First-principles data

## cubic perovskite KNbO<sub>3</sub>, (001) plane strained biaxially by +1%
DFT-HSE06 results
calculated E<sub>g</sub>^dir: 3.399 eV

## WTi<sub>3</sub>O<sub>8</sub> (P2/m, monoclinic)
DFT-PBEsol results
ΔE<sub>f</sub>: -2.8 eV/atom

## NaLuO<sub>2</sub> (I4<sub>1</sub>/amd, tetragonal), (001) plane strained biaxially by +0.75%
PET-OMat-S (machine-learned potential) results
volume: 13 Å³/atom

## Co<sub>4</sub>Ni<sub>3</sub>Cu (Pmmm, orthorhombic)
DFT (LDA) results
ΔE<sub>f</sub>: 0.1 eV/atom

## Ti<sub>4</sub>CN<sub>3</sub> (Cmmm, orthorhombic), (010) plane strained biaxially by +1.6%
GFN1-xTB (tight binding) results
strain energy per atom: 6.489 meV/atom
mean in-plane stress (negative in compression): 5.877 GPa

## Bi2FeAlO6 (R-3)
DFT-PBEsol results
largest local spin magnetic moment μ<sub>spin</sub>: 3.942 μ_B

## Ti<sub>3</sub>NbCo<sub>8</sub> (P-4m2, tetragonal), +1% uniaxial strain parallel to [110]
DFT-PBE results
mean density of states in a window of roughly ±0.4 eV centred on E<sub>F</sub>: 1.421 states/eV per atom

## ZrPtP<sub>2</sub>I<sub>2</sub> (Pm, monoclinic)
PBE+D3(BJ) results
ΔE<sub>f</sub>: -0.6 eV/atom

## CuAlPt<sub>2</sub>F<sub>12</sub> (P-1, triclinic)
optB88-vdW results
remark: doubtful
hole effective mass m<sub>h</sub>* harmonically averaged over directions: 4.343 m_0

## ordered Hf<sub>0.25</sub>Zr<sub>0.75</sub>O<sub>2</sub> (C222, orthorhombic), (001) plane strained biaxially by +1.5%
MACE-MPA-0 (machine-learned potential) results
volume: 15 Å³/atom

## Y<sub>3</sub>In<sub>2</sub>Al<sub>2</sub>GaN<sub>8</sub> (Cm, monoclinic), -1.2% uniaxial strain parallel to [100]
DFT-r2SCAN results
strain energy per atom: 1.226 meV/atom
uniaxial stress (tension positive): -2.590 GPa

## Co<sub>3</sub>NiSb<sub>2</sub>As<sub>6</sub> (P2/m, monoclinic)
DFT-PBE results
unit cell dimension a: 5.051 angstrom
cell length b: 3.390 angstrom
lattice constant c: 12.07 angstrom
β (conventional cell): 91.20 °

## NiVBiO6 (Cc)
DFT-PBEsol results
largest local spin magnetic moment μ<sub>spin</sub>: 0.895 μ_B

## La<sub>3</sub>ScAl<sub>2</sub>O<sub>9</sub> (P4/mmm, tetragonal)
PET-OMat-S (machine-learned potential) results
lowest q = 0 optical phonon frequency ν<sub>opt</sub> (minus sign if imaginary): -144.3 1/cm

## cubic CuTi<sub>2</sub>S<sub>4</sub>, (001) plane strained biaxially by +1%
DFT-r2SCAN results
volume: 18 Å³/atom
measured: unstrained CuTi2S4 (Fd-3m): volume 17.89 Å³/atom (293 K, diffraction)

## NbMo2VS8 (P-6m2)
DFT-r2SCAN results
net magnetization: 0.1 μ_B/atom

## 2H-MoTe<sub>2</sub> (P6<sub>3</sub>/mmc, hexagonal), (0001) plane strained biaxially by -1%
HSE06@PBE results
calculated E<sub>g</sub>^dir: 1.542 eV
measured: MoTe2 (P63/mmc): smallest direct gap 1.06 eV (roughly, as the A exciton's energy, at an unstated temperature, by spectroscopic ellipsometry, on exfoliated multilayer flakes)

## ScTeCl, sheet, +3% biaxial strain in its plane
DFT-PBE results
lowest q = 0 optical phonon frequency ν<sub>opt</sub> (minus sign if imaginary): 109.7 1/cm

## rutile NiF<sub>2</sub> (P4<sub>2</sub>/mnm, tetragonal), -0.8% uniaxial strain parallel to [110]
DFT-PBEsol results
volume: 11 Å³/atom
measured: unstrained NiF2 (P42/mnm): volume 11.11 Å³/atom (diffraction)

## Ga4Sb3As (Cm), +2% biaxial strain in the (001) plane
BLYP+D3 results
strain energy per atom: 6.343 meV/atom
mean in-plane stress (negative in compression): 1.711 GPa

## ordered Cd<sub>0.5</sub>Hg<sub>0.5</sub>S<sub>0.5</sub>Te<sub>0.5</sub> (P3m1, trigonal), (0001) plane strained biaxially by +2%
r2SCAN+rVV10 results
strain energy per atom: 5.286 meV/atom
mean in-plane stress (negative in compression): 1.453 GPa

## Mn2AlB2 MAB phase (Cmmm), +1.2% uniaxial strain along [100]
DFT-PBE results
unit cell dimension a: 2.928 angstrom
cell length b: 11.01 angstrom
lattice constant c: 2.825 angstrom
calculated density: 5.779 g/cm^3
mean nearest-neighbor separation: 2.012 angstrom
shortest B–neighbor distance in the first coordination shell: 1.751 angstrom
measured: Mn2AlB2 (Cmmm): a = 2.92, b = 11.061, c = 2.896 Å (powder XRD, on the paper's own axes)

## trigonal Te (P3<sub>1</sub>21, trigonal), pressure: 6 GPa
PBE+D3(BJ) results
relative change in volume ΔV/V<sub>0</sub>: -11.55 %

## TaNb<sub>2</sub>N<sub>3</sub> (R32, rhombohedral), (0001) plane strained biaxially by -3%
DFT-PBEsol results
strain energy per atom: 51.19 meV/atom
mean in-plane stress (negative in compression): -26.66 GPa